Simulation summary

Calculations on hexagonal Ni2In (space group P63/mmc) (at 3 GPa) with PET-OMat-S (machine-learned potential) yield a V/N of 13.7 Å³/atom. When Ni2In (P63/mmc) at ambient pressure is measured, the volume is 13.56 Å³/atom (diffraction).

With PBE+D3(BJ), we obtain for TiS2 (space group P-3m1) (+2.25% uniaxial strain along [11-20]) a V/N of 18.2 Å³/atom. In the lab, unstrained TiS2 (P-3m1) shows a volume of 18.96 Å³/atom (diffraction).

With PET-MAD-S 1.6 (machine-learned potential), we obtain for Sc5Al3N8 (space group R-3m) a V/N of 10.1 Å³/atom.

With DFT-PBE, we obtain for ordered Ta1.5Nb0.5O5 (space group Amm2, no. 38) a V/N of 17.7 Å³/atom.